Computed values

Formula, Symmetry, System, Functional, Remark, Volume [Å³ per atom], lab value
Al2S2Se, Immm, -, PBEsol, -, 19.0, -
Ga3AlNAs3, "Pm, No. 6", +0.5% (001) biaxial strain, PBEsol, -, 19.2, -
In3GaB2As6, "P3m1, No. 156", -, PBEsol, -, 22.1, -
ordered In0.5Al0.5S, "C2, No. 5", -, LDA, -, 23.2, -
Zr2InZn, "P4/mmm, No. 123", -, SG4, -, 19.5, -
RbNbF3, Pm-3m, -, r2SCAN, "doubtful: the cells may be in different spin or electronic states, so their differences needn't come from the stated change", 16.1, -
Ca3SrNb2O9, "P-3m1, No. 164", -, LDA, -, 14.3, -
Ca6STeSe4, "C2/m, No. 12", -, PBEsol, -, 25.7, -
Ga2AlB3N2Sb4, "Cm, No. 8", -, PBEsol, -, 17.5, -
Co2Pd3Pt3, Fmmm, -, PBEsol, -, 13.9, -
SrCu3Ga, "I4mm, No. 107", -, HSE12, -, 19.0, -
VPt, "Cmmm, No. 65", -, HSE06, -, 14.0, VPt (P4/mmm): volume 14.08 Å³/atom (diffraction)
BaSr2NiS3O, "C2/c, No. 15", -, HSE06, -, 24.9, -
zinc-blende SrO, F-43m, -, r2SCAN, doubtful: two programs disagree under PBEsol, 21.9, "SrO (Fm-3m): volume 17.19 Å³/atom (298 K, diffraction)"
CuAl, "P2/m, No. 10", -, HSE06, -, 13.6, CuAl (C2/m): volume 14.03 Å³/atom (diffraction)
NbNiAl, "F-43m, No. 216", -, PBEsol, -, 15.6, -